{"compound": "Ta4FeTe4Se4", "space_group": "F-43m", "method": "MACE-MPA-0 (machine-learned potential)", "remark": "not the ground state", "volume [Å³ per atom]": 25}
{"compound": "LaLuAl2O6", "space_group": "P4/nbm", "method": "MACE-MPA-0 (machine-learned potential)", "volume [Å³ per atom]": 11}
{"compound": "Sn3Pb2Si", "space_group": "Cm", "method": "PET-OMat-S (machine-learned potential)", "volume [Å³ per atom]": 36}
{"compound": "monoclinic ZrO2", "space_group": "P21/c", "system": "-2% biaxial strain in the (001) plane", "method": "PET-OMat-S (machine-learned potential)", "volume [Å³ per atom]": 12, "observed": "unstrained ZrO2 (P21/c): volume = 11.73 Å³/atom (298 K, diffraction)"}
{"compound": "4H-zinc sulfide", "method": "rSCAN", "volume [Å³ per atom]": 20, "observed": "volume = 19.81 Å³/atom (4-layer polytype, diffraction)"}
{"compound": "Hf3ScTi4Si8", "space_group": "Pm", "method": "DFT (PBEsol)", "volume [Å³ per atom]": 16}
{"compound": "CuGaSSe", "space_group": "P3m1", "method": "PET-MAD-S 1.6 (machine-learned potential)", "volume [Å³ per atom]": 21}
{"compound": "Ca2CdSnCl8", "space_group": "P4mm", "system": "at p = 3 GPa", "method": "PBE+D3(BJ)", "volume [Å³ per atom]": 25}
{"compound": "zincblende hafnium carbide", "method": "DFT-LDA", "volume [Å³ per atom]": 15}
{"compound": "NiAgSn2Al2", "space_group": "P-6m2", "method": "PET-OMat-S (machine-learned potential)", "volume [Å³ per atom]": 20}
{"compound": "Hg2BiBr", "space_group": "R-3m", "system": "at p = 6 GPa", "method": "DFT (r2SCAN)", "volume [Å³ per atom]": 27}
{"compound": "Ga2CO", "space_group": "P3m1", "method": "DFT (PBEsol)", "volume [Å³ per atom]": 12}
{"compound": "Pb2HfSnO6", "space_group": "I4mm", "system": "at p = 6 GPa", "method": "DFT (PBEsol)", "volume [Å³ per atom]": 13}
{"compound": "Sr2HfTiO6", "space_group": "P4/mmm", "system": "biaxial ε∥ = -1.6%, (001) plane", "method": "DFT (PBEsol)", "volume [Å³ per atom]": 12}
{"compound": "Li2CdPb", "space_group": "Fm-3m", "method": "DFT (PBEsol)", "volume [Å³ per atom]": 19, "observed": "volume = 18.71 Å³/atom (diffraction)"}
{"compound": "Lu6ZnInC2", "space_group": "P4/mmm", "method": "DFT (PBEsol)", "volume [Å³ per atom]": 21}
{"compound": "rocksalt tin arsenide", "method": "DFT (PBE)", "volume [Å³ per atom]": 25}
{"compound": "wurtzite silicon carbide", "system": "at p = 10 GPa", "method": "Vashishta (force field)", "volume [Å³ per atom]": 10, "observed": "SiC (P63mc) at ambient pressure: volume = 10.34 Å³/atom (diffraction)"}
{"compound": "Ga6AlP7", "space_group": "R3m", "method": "GFN1-xTB (tight binding)", "volume [Å³ per atom]": 22}
{"compound": "Ti3Mo3Co7", "space_group": "R3m", "method": "DFT (PBEsol)", "volume [Å³ per atom]": 12}
{"compound": "GeTi2O6", "space_group": "C222", "method": "SevenNet-l3i5 (machine-learned potential)", "volume [Å³ per atom]": 19}
{"compound": "Mg4SnGeSi2O12", "space_group": "P1", "system": "biaxial ε∥ = +1%, (100) plane", "method": "SevenNet-l3i5 (machine-learned potential)", "volume [Å³ per atom]": 12}
{"compound": "Sr2HfPbO6", "space_group": "C2/m", "method": "DFT-LDA", "volume [Å³ per atom]": 14}
{"compound": "Ba2TiPbO6", "space_group": "P4/mmm", "method": "RPBE", "volume [Å³ per atom]": 15}